Computed values

rhombohedral aluminum hafnium nitride (Al2Hf3N5) (R3m, #160)
functional: r2SCAN
average volume per atom: 12 Å³/atom

triclinic magnesium mercury oxide (MgHg3O4) (P-1, #2)
functional: r2SCAN+rVV10
average volume per atom: 14 Å³/atom

tetragonal ruthenium osmium oxide (Ru2OsO6) (P4_2/mnm, #136)
functional: r2SCAN
average volume per atom: 11 Å³/atom

monoclinic MnZnCuCaSe4 (Cm, #8)
functional: r2SCAN
average volume per atom: 23 Å³/atom

zinc-blende AlAs (F-43m)
functional: r2SCAN+rVV10
average volume per atom: 23 Å³/atom
experiment: volume 22.67 Å³/atom (diffraction)

orthorhombic iridium disulfide (IrS2) (Pnma, #62)
functional: r2SCAN+rVV10
average volume per atom: 17 Å³/atom
experiment: volume 16.54 Å³/atom (diffraction)

rhombohedral magnesium zirconium nitride (MgZrN2) (R-3m, #166)
functional: r2SCAN
average volume per atom: 11 Å³/atom

MnCoGe2 (Pmn21)
functional: r2SCAN
average volume per atom: 16 Å³/atom

tetragonal Zr3Ni4Bi4 intermetallic (I-42m, #121)
functional: r2SCAN
average volume per atom: 21 Å³/atom

triclinic silver titanium niobium oxide (AgTiNbO5) (P-1, #2)
functional: r2SCAN+rVV10
average volume per atom: 12 Å³/atom

monoclinic titanium carbide (Ti4C) (C2/m, #12)
functional: r2SCAN
average volume per atom: 15 Å³/atom

CuZnMnGaO4 (I-4)
functional: r2SCAN+U
average volume per atom: 12 Å³/atom

triclinic zirconium tungsten molybdenum oxide (ZrWMoO7) (P-1, #2)
functional: r2SCAN+rVV10
average volume per atom: 12 Å³/atom

La2GaP (Cmcm)
functional: r2SCANh
average volume per atom: 29 Å³/atom

tetragonal vanadium silicide (V4Si) (I4/m, #87)
functional: r2SCAN
average volume per atom: 13 Å³/atom

monoclinic chromium niobium ruthenium selenide (CrNbRuSe6) (Cm, #8)
functional: r2SCAN+rVV10
average volume per atom: 20 Å³/atom

orthorhombic copper(II) gallate (CuGa2O4) (Imma, #74)
functional: r2SCAN+U
average volume per atom: 10 Å³/atom

orthorhombic W2FeSn intermetallic (Pmmm, #47)
functional: r2SCAN
average volume per atom: 18 Å³/atom

rock-salt nickel oxide
functional: r2SCAN+U
average volume per atom: 9 Å³/atom
experiment: volume 9.11 Å³/atom (diffraction)

monoclinic InBS3 (C2/c, #15)
functional: r2SCAN+rVV10
average volume per atom: 20 Å³/atom

CuNiF7 (P-1)
functional: r2SCAN
average volume per atom: 12 Å³/atom

tetragonal lithium cobalt manganese oxide (LiCoMnO4) (P4_122, #91)
functional: r2SCAN+U
average volume per atom: 9 Å³/atom

monoclinic CuBa5C2O2 (Pm, #6)
functional: r2SCAN+rVV10
average volume per atom: 29 Å³/atom

monoclinic bismuth manganese hafnium sulfide (Bi2MnHfS6) (C2/m, #12)
functional: r2SCAN+rVV10
average volume per atom: 23 Å³/atom